Computed values

Crystal & Symmetry & System & experimental value & Method & Remark & Result \\
\hline
6H-carborundum & P63mc & [11-20], [1-100] shear strain component = +5.4% & unstrained SiC (6H, P63mc): hole mass 1 m_e (single overall value) & GGA-PBEsol & - & m_h* (harmonic average over directions) 0.636 m0; ΔE vs. the undeformed cell 17.82 meV per atom; stress in shear 10.14 GPa \\
orthorhombic Sc3Ga2Al3P8 & Cmm2 & +0.8% (001) biaxial strain & - & GGA-PBEsol & - & m_h* (harmonic average over directions) 1.570 m0; ΔE vs. the undeformed cell 0.659 meV per atom; ⟨σ_∥⟩ (tension positive) 0.638 GPa \\
monoclinic C2As2F12N2Te4 & P21/c & at 4 GPa & - & rev-vdW-DF2 & doubtful & m_h* (harmonic average over directions) 1.935 m0 \\
orthorhombic Al5Sb3Se3 & Pmm2 & - & - & DFT-LDA & - & m_h* (harmonic average over directions) 0.266 m0 \\
trigonal Mg2HgCdSe4 & P31m & - & - & r2SCAN meta-GGA & - & m_h* (harmonic average over directions) 0.347 m0; energy per atom referenced to the P3m1 atomic arrangement 0.381 meV per atom \\
rhombohedral BiScTe3 & R3m & - & - & GGA-PBEsol & - & m_h* (harmonic average over directions) 0.229 m0 \\
monoclinic Li2MgZrSeS3 & Pm & - & - & TASK & - & m_h* (harmonic average over directions) 0.746 m0 \\
WMoSSe3 & P21/m & at 1 GPa & - & rev-vdW-DF2 & - & m_h* (harmonic average over directions) 0.891 m0 \\
trigonal NaLiSc2S4 & P3m1 & biaxially strained by -4.5% in the (0001) plane, cell otherwise fixed & - & r2SCAN meta-GGA & - & m_h* (harmonic average over directions) 0.491 m0; ΔE vs. the undeformed cell 44.31 meV per atom; ⟨σ_∥⟩ (tension positive) -8.910 GPa \\
tetragonal potassium pentachlorooxomolybdate(V) (K2MoOCl5) & I4mm & -1% strain applied along the [100] axis & - & GGA-PBEsol & - & m_h* (harmonic average over directions) 1.933 m0; largest atomic spin magnetic moment 0.809 Bohr magnetons; ΔE vs. the undeformed cell 0.200 meV per atom; axial stress under uniaxial loading (tensile positive) -0.202 GPa \\
trigonal BaHfN2O8 & P-3 & - & - & r2SCAN meta-GGA & - & m_h* (harmonic average over directions) 1.803 m0 \\
C4H3P3 & Pc & - & - & HSE06+D3 & doubtful & m_h* (harmonic average over directions) 2.827 m0 \\
Zn5SeTe4 & I-4 & - & - & PBEsol+D3 & - & m_h* (harmonic average over directions) 0.203 m0 \\
CuAu-type In0.5Ga0.5P & - & - & - & GGA-PBEsol & - & m_h* (harmonic average over directions) 0.161 m0 \\
orthorhombic Br3F & Cmc21 & at 6 GPa & - & DFT-LDA & - & m_h* (harmonic average over directions) 1.302 m0 \\
Ga2TeS & R3m & -3% uniaxial strain along [1-100], other dimensions held & - & r2SCAN+D3(BJ) & doubtful & m_h* (harmonic average over directions) 0.265 m0 \\
trigonal Sc2GaF9 & P-3m1 & uniaxial ε_[0001] = -3.6%, ε_⊥ = 0 & - & GGA-PBEsol & doubtful & m_h* (harmonic average over directions) 3.016 m0 \\
chalcopyrite magnesium germanium diarsenide & - & -1.2% (100) biaxial strain & - & r2SCAN meta-GGA & - & m_h* (harmonic average over directions) 0.199 m0; ΔE vs. the undeformed cell 2.014 meV per atom; ⟨σ_∥⟩ (tension positive) -1.066 GPa \\
trigonal BaSrLi2Sb2 & P-3m1 & - & - & GGA-PBEsol & - & m_h* (harmonic average over directions) 0.167 m0 \\
tetragonal Hf2FePtSb2 & I-42d & biaxially strained by +2.4% in the (001) plane, cell otherwise fixed & - & AK13 & - & m_h* (harmonic average over directions) 0.378 m0 \\
monoclinic BaCuBiS3 & P21/m & -0.75% strain applied along the [010] axis & - & GGA-PBEsol & doubtful & m_h* (harmonic average over directions) 1.393 m0 \\
tetragonal CdGa2GeAs4 & I-42m & - & - & r2SCAN-L & doubtful: the gap is so narrow that the bands may be inverted & m_h* (harmonic average over directions) 0.056 m0 \\
tetragonal Hg2Cd3S4Se & I-4m2 & - & - & GGA-PBEsol & doubtful: the gap is so narrow that the bands may be inverted & m_h* (harmonic average over directions) 0.087 m0 \\
AgZnPS2O2 & C2 & - & - & r2SCAN meta-GGA & - & m_h* (harmonic average over directions) 0.916 m0 \\
tetragonal LiCdPS4 & I-4 & - & - & r2SCAN meta-GGA & - & m_h* (harmonic average over directions) 1.055 m0 \\
trigonal Cd3Zn3Se5Te & P3m1 & +0.8% (0001) biaxial strain & - & GGA-PBEsol & doubtful: two programs disagree under PBEsol & m_h* (harmonic average over directions) 0.317 m0 \\
rhombohedral strontium zincate (SrZnO2) & R-3m & - & - & r2SCAN meta-GGA & - & m_h* (harmonic average over directions) 1.381 m0 \\
Ge2H6O2Se & Cmcm & - & - & PBEsol+D3(BJ) & doubtful & m_h* (harmonic average over directions) 1.257 m0 \\
chalcopyrite copper gallium ditelluride & I-42d & +1.5% strain applied along the [100] axis & CuGaTe2 (I-42d): hole mass 0.65 m_e (powder, doped, 300 K, density-of-states mass from measured Seebeck and Hall data) & DFT-LDA & - & m_h* (harmonic average over directions) 0.094 m0; ΔE vs. the undeformed cell 0.934 meV per atom; axial stress under uniaxial loading (tensile positive) 0.782 GPa \\
orthorhombic Y4S3O4 & Amm2 & - & - & r2SCAN meta-GGA & - & m_h* (harmonic average over directions) 0.898 m0 \\
MgCdSe2 & Amm2 & on the lattice of MgCdTe2 & - & r2SCAN+D3(BJ) & - & m_h* (harmonic average over directions) 1.657 m0 \\
orthorhombic In5AlP5Sb & Pmm2 & - & - & GGA-PBEsol & doubtful: the gap is so narrow that the bands may be inverted & m_h* (harmonic average over directions) 0.105 m0 \\